Calculated properties

LDA run on VSrS3 in P63/mmc, at the lattice parameters of BaVS3 finished: density of states within about 0.2 eV of the Fermi level = 0.737 states/eV per atom, spin polarisation near the Fermi level = 80.10 %, largest spin moment on one atom = 0.777 μB
GGA-PBEsol run on CoNaCl3 in Cmcm, +0.8% isotropic strain within the (001) plane finished: longest distance from Na to its first shell of neighbours = 3.068 Å
GGA-PBE run on ZrHfCo4Si4 in C2/m finished: lattice constant a = 10.36 Å, lattice constant b = 3.740 Å, lattice constant c = 7.481 Å, density = 7.587 g/cm³, mean distance to the nearest neighbour = 2.373 Å, β of the conventional cell = 111.2 °
PET-OMAD-S+D3(BJ) (machine-learned potential) run on BiTlCs2Br6 in Fm-3m finished: volume = 39 Å³/atom
PET-MAD-S 1.6 (machine-learned potential) run on TiHf3Se2Te6 in P3m1 (remark: doubtful: it includes the strain energy of another functional's geometry) finished: energy of formation = -0.9 eV/atom
PET-OMat-S (machine-learned potential) run on NiCu3Sb3As5 in Pm (remark: without LO-TO splitting) finished: top optical phonon = 245 cm-1
GGA-PBE run on cubic titanium carbide (remark: without LO-TO splitting) finished: top optical phonon = 513 cm-1
MACE-MPA-0 (machine-learned potential) run on Mo5B6 in Cmmm, +3% isotropic strain within the (001) plane finished: volume = 10 Å³/atom
TPSS run on BiSbS3, isolated sheet finished: ionization energy = 6.0 eV
r²SCAN run on 6H-silicon carbide in P63mc, initial space group P63mc, form 2 finished: calculated smallest direct gap = 3.556 eV; vs expt.: SiC (cubic, F-43m): smallest direct gap 6.0 eV (300 K)
LDA run on Ruddlesden–Popper Ti3Ag2La2O10 finished: lattice constant a = 3.795 Å, lattice constant c = 27.84 Å, density = 6.601 g/cm³, mean distance to the nearest neighbour = 1.977 Å; vs expt.: a = 3.825, c = 28.884 Å (diffraction)
SevenNet-l3i5 (machine-learned potential) run on Mg2GeSiO6 in R3 finished: lowest optical phonon at the zone centre (negative if imaginary) = 235.9 cm⁻¹